DFT results

Formula, Symmetry, System, Functional, Remark, Maximum zone-center phonon frequency (no LO-TO splitting) [cm^-1], experimental value
InAl4P3As2, Imm2, -, LDA, without LO-TO splitting, 448, -
SiSn, P63mc, -1.5% biaxial strain in the (0001) plane, LDA, without LO-TO splitting, 368, -
NiAs-type aluminum arsenide, #194, -, r2SCAN, without LO-TO splitting, 412, "AlAs (zinc blende, F-43m): highest zone-centre phonon = 363 cm⁻¹ (Raman)"
BiIn2LaTe4, #10, "(001) biaxial strain, ε = +3.6%", BEEF-vdW, "doubtful: differences from other cells or methods may come from unequal k-meshes, smearings or other settings; without LO-TO splitting", 115, -
Ca2FeO3, #164, -, SevenNet-0 (machine-learned potential), without LO-TO splitting, 439, -
MgZnSSe, R3m, at 1 GPa, PBEsol, without LO-TO splitting, 388, -
NaTe, #2, -, PBEsol, without LO-TO splitting, 173, -
O6PbSnTi2, #38, "+3.6% (001) biaxial strain, out-of-plane dimension fixed", r2SCAN, without LO-TO splitting, 851, -
Ru2ZnZr, #123, -, HSE12s, without LO-TO splitting, 237, -
TaPtGa, P63/mmc, -, PET-OMat-S (machine-learned potential), without LO-TO splitting, 221, -
AuPdSi2Sr, #119, "+2.4% [110] uniaxial strain, lateral dimensions fixed", r2SCAN, without LO-TO splitting, 323, -
NbPt2, #71, "+1.6% (001) biaxial strain, out-of-plane dimension fixed", r2SCAN, without LO-TO splitting, 174, -
AsGe2PRu4Sr2, #38, "(100) biaxial strain, ε = -2%", MACE-MPA-0 (machine-learned potential), without LO-TO splitting, 328, -
orthorhombic NiGe, Pnma, +0.8% biaxial strain in the (010) plane, MACE-MPA-0 (machine-learned potential), without LO-TO splitting, 249, -
Bi2GeSnTe5, #160, -, rVV10, without LO-TO splitting, 161, -
hafnon (hafnium orthosilicate), -, "(100) biaxial strain, ε = -1%", r2SCAN, without LO-TO splitting, 1051, "unstrained HfSiO4 (I41/amd): highest zone-centre phonon = 1022 cm⁻¹ (powder, Raman spectroscopy)"
LiCl, F-43m, -, PBEsol, without LO-TO splitting, 326, "LiCl (Fm-3m): highest zone-centre phonon = 201 cm⁻¹ (film, far-infrared transmission)"
Se2TeZn3, #21, -, r2SCAN, without LO-TO splitting, 218, -
GaO3Pb, #162, -, PBEsol, without LO-TO splitting, 632, -
calcium orthostannate, #55, "(001) biaxial strain, ε = +3%", AM05, without LO-TO splitting, 562, -
Ti4CO, P2/m, on the lattice of Zr4CO, HSE06, without LO-TO splitting, 587, -
BaCoO8Si2Sr2, #164, -, rigid-ion Morse (force field), without LO-TO splitting, 932, -
titanium orthosilicate, #65, +4.5% shear deformation between [010] and [001], r2SCAN, without LO-TO splitting, 875, -
Cu3Pt4, #146, -, PBEsol, without LO-TO splitting, 205, -